When intermetallic NbNi₇ (space group #225) is calculated with AM05, the total magnetic moment per atom is 0.07 μ_B/atom.
We ran PBEsol on intermetallic Fe₃Sn₂ (space group #166) (+3% biaxial (0001) strain at constant perpendicular cell length) and found that its total magnetic moment per atom is 1.22 μ_B/atom. When unstrained Fe3Sn2 (R-3m) is measured, the net moment is 1.18 μB/atom (roughly, at 5 K).
When Ca₂VCrF₁₀ (calcium vanadium chromium fluoride) (space group #2) (at 6 GPa) is calculated with AM05, the total magnetic moment per atom is 0.36 μ_B/atom.
We ran PBEsol on intermetallic Pt₃Ni₄Cu (space group #139) (at 15 GPa) (remark: doubtful) and found that its total magnetic moment per atom is 0.23 μ_B/atom.
When intermetallic Fe₃CoNi₁₂ (space group #123) is calculated with r2SCAN, the total magnetic moment per atom is 1.27 μ_B/atom.
We ran PBEsol on L12 PtNi₃ ([110]–[001] shear strain: +2.4%) and found that its total magnetic moment per atom is 0.59 μ_B/atom. Experiment gives unstrained PtNi3 (Cu3Au type, Pm-3m) a saturation moment per atom of 0.415 μB (0 K, ordered state).
When KPrS2 (space group R-3m) (+1.6% biaxial strain in the (0001) plane, other dimensions held) is calculated with PBEsol, the total magnetic moment per atom is 0.50 μ_B/atom.
When intermetallic FeCo₃ (space group #194) is calculated with HISS, the total magnetic moment per atom is 2.32 μ_B/atom.
We ran PBEsol on La2CoPtO6 (space group P21/c) (spins ferromagnetic) and found that its total magnetic moment per atom is 0.30 μ_B/atom.
We ran LDA on A15 iron and found that its total magnetic moment per atom is 1.84 μ_B/atom. In experiments on Fe (bcc, Im-3m), the saturation moment per atom is 2.2 μB (0 K).
We ran AM05+SOC on intermetallic CoFeAl (space group #107) and found that its total magnetic moment per atom is 1.05 μ_B/atom.
When RbKNaCuF₆ (space group #216) is calculated with LDA, the total magnetic moment per atom is 0.20 μ_B/atom.
When Li₂UTe₃ (lithium uranium telluride) (space group #12) is calculated with PBEsol+U, the total magnetic moment per atom is 0.33 μ_B/atom.
We ran HSE06 on intermetallic VCo (space group #221) and found that its total magnetic moment per atom is 1.01 μ_B/atom.
When MnNiCl₆ (manganese nickel chloride) (space group #162) is calculated with HSE06, the total magnetic moment per atom is 0.62 μ_B/atom.
We ran LDA on intermetallic CoCu₅Pd₃ (space group #44) and found that its total magnetic moment per atom is 0.23 μ_B/atom.
When Fe₂TeS₆ (space group #136) (at 15 GPa) is calculated with rSCAN, the total magnetic moment per atom is 0.36 μ_B/atom.
When Cs₃CrO₈ (cesium chromium oxide) (space group #121) is calculated with LDA+U, the total magnetic moment per atom is 0.08 μ_B/atom.
We ran PBEsol on Fe5Co2Ni (space group R3m) (+3.6% biaxial strain in the (0001) plane) and found that its total magnetic moment per atom is 2.16 μ_B/atom.
When Ca₂NiN₂ (calcium nickel nitride) (space group #139) ([001]–[110] shear strain: +2.4%) is calculated with mBJ, the total magnetic moment per atom is 0.00 μ_B/atom.
When SrFeRuO6 (space group P-31m) is calculated with r2SCAN (remark: doubtful: the run may have ended in a false, metastable or unconverged electronic or spin state), the total magnetic moment per atom is 0.38 μ_B/atom.
When PuRh2Si2 (space group I4/mmm) (+1% biaxial strain in the (100) plane) is calculated with HSE06 (remark: not the ground state), the total magnetic moment per atom is 1.08 μ_B/atom.
When Au6Mn5 (space group Immm) is calculated with r2SCAN (remark: not the ground state), the total magnetic moment per atom is 1.98 μ_B/atom.
When intermetallic TiNi₄ (space group #166) is calculated with LDA (remark: doubtful), the total magnetic moment per atom is 0.25 μ_B/atom.